{"compound": "alpha-Cs₃Sb₂Cl₉", "space_group": "P321, #150", "system": "ε_biax = -2.25% in the (112̄0) plane, all other strains zero", "method": "DFT (PBE)", "computed VBM–CBM gap [eV]": 2.3, "experimental value": "unstrained Cs3Sb2Cl9 (P321): optical gap 2.86 eV (single crystal, 295 K, UV-vis absorption edge)"}
{"compound": "Ge₂MoCrTe₆", "system": "nanosheet", "method": "DFT (PBE)", "electron affinity χ [eV]": 4.8}